Simulation summary

When Mg2ScPO2 [I4/mmm] (at 8 GPa) is calculated with SevenNet-0 (machine-learned potential), the V/N is 13 A^3/atom. When AlB2As3 [P-6m2] is calculated with PBE+D3(BJ), the crystal density is 4.318 g/cc, the average nearest-neighbor distance ⟨d_NN⟩ is 2.092 angstrom, the a-axis length is 3.382 angstrom, the c-axis length is 21.23 angstrom and the average As-site bond length (3 nearest neighbors) is 2.152 angstrom. When MnFePd6 [P4/mmm] (on the lattice of MnFeNi6) is calculated with DFT-PBE, the average nearest-neighbor distance ⟨d_NN⟩ is 2.510 angstrom and the average Pd-site bond length (12 nearest neighbors) is 2.516 angstrom. We ran DFT-PBE on In4Al2P3Sb3 [Cm] (uniaxial strain ε = +1.2% along [100]) and found that its strain-induced change in total energy is 0.845 meV per atom and its σ (uniaxial, tension positive) is 0.794 GPa. When LaAlP2 [P3m1] is calculated with DFT-PBEsol, the electron effective mass is 0.18 m_0. When SnSi2Ge3 [Cm] (Cm site ordering, fraction of unlike pairs = 44%) is calculated with DFT-r2SCAN (remark: doubtful: the gap is so narrow that the bands may be inverted), the electron effective mass is 0.08 m_0. We ran PBE+D3(BJ) on WVS3Se [P3m1] and found that its V/N is 18 A^3/atom. We ran DFT-PBEsol on SrPBr [I4mm] and found that its V/N is 30 A^3/atom. We ran DFT-r2SCAN on D019 YAl3 [P63/mmc] (-2.4% biaxial strain in the (0001) plane) and found that its softest optical mode frequency at q = 0 (negative if unstable) is 141.3 cm⁻¹. We ran DFT-PBEsol on zinc blende ScN and found that its mean electronic dielectric constant ε_∞ is 6.723, its mean long-wavelength refractive index is 2.593 and its birefringence n_∥ − n_⊥ relative to the optic axis is 0.000. Measurements on ScN (Fm-3m) find an electronic permittivity of 8.3 (film, spectroscopic ellipsometry) and a refractive index of 2.46. We ran DFT-PBE on Sr3Hf2TaO9 [P-3m1] and found that its density of states within about 0.4 eV of the Fermi energy is 0.177 states/eV per atom. When Cd2HgS2Se [P3m1] is calculated with DFT (LDA), the V/N is 25 A^3/atom.